Simulation summary

Mg₂AuAg in Fm3̄m, #225 | r2SCAN+SOC | DOS near EF (about ±0.2 eV) 0.262 states/eV per atom | average band velocity magnitude at EF 12.67 10⁵ m/s
Y2PtNi3Si4 in P-4m2, neutral Pt-on-Si antisite (site 1 of 3), 30-atom cell, from the pure elements | SG4 (remark: doubtful: it includes the strain energy of another functional's geometry) | E_f 1.06 eV
YSc₃Al₂N₆ in C2/m, #12, neutral Sc vacancy (VSc) (site 1 of 2), simulation box of 36 atoms | DFT (r2SCAN) | theoretical widest gap in the density of states around EF 1.354 eV | theoretical gap between the highest occupied and lowest unoccupied levels 0.000 eV
HfZr₄Zn(110) surface in P4/mmm, #123, 8.9 Å thin film | DFT (r2SCAN) | DOS near EF (about ±0.2 eV) 1.521 states/eV per atom
B20 NiSi(001) surface, 8.9 Å thin film | hybrid DFT (HSE06) (remark: doubtful: it includes the strain energy of another functional's geometry) | surface energy σ 0.93 J/m^2
Li₂BaMnV₂O₈ in P3̄, #147, neutral vanadium-on-Li antisite defect, simulation box of 42 atoms | hybrid DFT (HSE06) | theoretical widest gap in the density of states around EF 1.485 eV | theoretical gap between the highest occupied and lowest unoccupied levels 0.505 eV | cell spin magnetic moment 19 μ_B | maximum site-projected spin moment 4.387 μ_B
CoPt₂ in I4/mmm, #139 | hybrid DFT (HSE06) | net magnetic moment μ 0.90 μ_B/atom
CaMg3Cu3 in P63/m, (0001) surface, 8.4 Å film | DFT (r2SCAN) | average nearest-neighbor distance 2.603 Å | distance between the top and bottom atomic planes of the slab 6.788 Å | shortest nearest-neighbor distance 2.411 Å
ZrS2Br2, Cl substituting for Br in a sheet, 25% Cl | hybrid DFT (HSE06) | theoretical widest gap in the density of states around EF 2.521 eV | theoretical gap between the highest occupied and lowest unoccupied levels 2.521 eV
FeCoPdNi in P4mm, neutral Pd vacancy, 32-atom cell, from the pure elements | DFT (r2SCAN) (remark: doubtful: it includes the strain energy of another functional's geometry) | E_f 0.80 eV
Au₅Ag₃In₆Sn₂ in Pmm2, #25, neutral In vacancy (VIn) (site 2 of 4), simulation box of 32 atoms | HSE12s | DOS near EF (about ±0.4 eV) 0.303 states/eV per atom
Ta in Im3̄m, #229 | r2SCAN+SOC | atomic volume 18.0 Å³ per atom; vs lab value: volume = 18.01 Å³/atom (diffraction)
A15 Mo3Ge in Pm-3n, Cu substituting for Ge, 1 in 8 | hybrid DFT (HSE06) | DOS near EF (about ±0.4 eV) 0.391 states/eV per atom
CaZnOS in P63mc, (11-20) surface, 7.5 Å film | hybrid DFT (HSE06) | theoretical direct gap Eg,dir 3.994 eV; vs lab value: bulk CaZnOS (P63mc): band gap = 3.7 eV (experimental value quoted from Sambrook et al. 2007)
wurtzite InAs in P63mc, Se substituting for In, 1 in 18 | AM05 (remark: doubtful: the moment doesn't fit the electron count, so bands are partly filled on this k-mesh) | cell spin magnetic moment 0.749 μ_B | maximum site-projected spin moment 0.229 μ_B
Tl5F3Br2 in C2/m, (010) surface, 4.3 Å film | hybrid DFT (HSE06) | theoretical direct gap Eg,dir 4.261 eV